{"compound": "VNaCs2ClF5", "space_group": "#107", "method": "DFT (PBEsol)", "largest atomic spin magnetic moment [Bohr magnetons]": 1.778}
{"compound": "Pd6MnNb", "space_group": "#123", "method": "DFT (PBEsol)", "formation energy [eV atom⁻¹]": -0.4}
{"compound": "Fe2P-type Pd2Si", "system": "ε_biax = -1% in the (10-10) plane", "method": "PET-OMAD-S (machine-learned potential)", "elastic strain energy [meV/atom]": 1.415, "avg. in-plane stress (+ = tension) [GPa]": -1.755}
{"compound": "CuGd2O4", "space_group": "#139", "method": "optB86b-vdW+U+SOC", "theoretical band gap [eV]": 0.0, "experimental value": "band gap = 1.41 eV (powder, diffuse reflectance)"}
{"compound": "NiPt4RuGe4", "space_group": "#38", "method": "AM05", "DOS within ~0.2 eV of E_F [states/eV per atom]": 0.513}
{"compound": "In3Zn2MgBa6", "space_group": "#71", "method": "hybrid DFT (HSE06)", "theoretical band gap [eV]": 0.0}
{"compound": "HfN", "space_group": "#194", "system": "-2.25% [0001] uniaxial strain", "method": "DFT (PBEsol)", "theoretical band gap [eV]": 0.0, "experimental value": "unstrained HfN (Fm-3m): band gap = 0 eV (a metal, no gap)"}
{"compound": "Pt3AuSb8", "space_group": "R-3", "method": "PET-MAD-S 1.6 (machine-learned potential)", "volume [Å3/atom]": 24}
{"compound": "Mn3NP", "space_group": "#63", "system": "FM", "method": "hybrid DFT (HSE06)", "theoretical band gap [eV]": 0.0}
{"compound": "ZnNi2Sc3", "space_group": "#123", "method": "r2SCAN-L", "formation energy [eV atom⁻¹]": -0.5}
{"compound": "Pt3Ti", "space_group": "#59", "method": "SOGGA", "volume [Å3/atom]": 15, "experimental value": "Pt3Ti (P-3m1): volume = 14.61 Å³/atom (diffraction)"}
{"compound": "Al5NAs2Sb2", "space_group": "#160", "method": "hybrid DFT (HSE06)", "formation energy [eV atom⁻¹]": -0.3}
{"compound": "Pt3Si4", "space_group": "#12", "method": "DFT (r2SCAN)", "formation energy [eV atom⁻¹]": -0.5}
{"compound": "CuCdHgGaS4", "space_group": "I-4", "method": "PET-OMAD-S (machine-learned potential)", "elastic modulus C44 [GPa]": 31.73, "Poisson's ratio ν_H in the Hill approximation": 0.350, "isotropic aggregate V_P [km s⁻¹]": 4.223, "polycrystalline shear wave velocity [km s⁻¹]": 2.027, "θ_D^el [K]": 244.3}
{"compound": "CoCuAs", "space_group": "P4/nmm", "method": "DFT (r2SCAN)", "volume [Å3/atom]": 13}
{"compound": "Cu3TlSe2", "space_group": "#12", "method": "PET-MAD-S 1.6 (machine-learned potential)", "volume [Å3/atom]": 20}
{"compound": "Al4Na4As3P", "space_group": "#1", "method": "PET-OMAD-S (machine-learned potential)", "incompressibility [GPa]": 36}
{"compound": "Ir2Co4TaTi", "space_group": "#25", "method": "DFT (PBEsol)", "formation energy [eV atom⁻¹]": -0.4}
{"compound": "AlMn2B2 MAB phase", "system": "+2.4% biaxial (001) strain at constant perpendicular cell length", "method": "r2SCAN+rVV10", "magnetic moment [μB/atom]": 0.8}
{"compound": "Zn3Ga2RuSc3", "space_group": "#189", "method": "DFT (PBEsol)", "elastic modulus C33 [GPa]": 132.9, "elastic modulus C44 [GPa]": 53.04, "Poisson's ratio ν_H in the Hill approximation": 0.342, "isotropic aggregate V_P [km s⁻¹]": 4.818, "polycrystalline shear wave velocity [km s⁻¹]": 2.359, "θ_D^el [K]": 307.5}
{"compound": "MgMn6Se5Te2", "space_group": "R3m", "method": "DFT (PBEsol)", "DOS within ~0.4 eV of E_F [states/eV per atom]": 0.472, "spin polarization P close to the Fermi level [%]": -63.69, "largest atomic spin magnetic moment [Bohr magnetons]": 4.334}
{"compound": "Zn3BeTeS3", "space_group": "#38", "method": "DFT (PBEsol)", "incompressibility [GPa]": 72}
{"compound": "ZrMnY2S6", "space_group": "#146", "method": "DFT (PBEsol)", "harmonic average of the effective mass of holes over crystal directions [mₑ]": 0.874, "largest atomic spin magnetic moment [Bohr magnetons]": 4.156}
{"compound": "Pb2SSe", "space_group": "#123", "method": "PET-OMat-S (machine-learned potential)", "formation energy [eV atom⁻¹]": -0.5}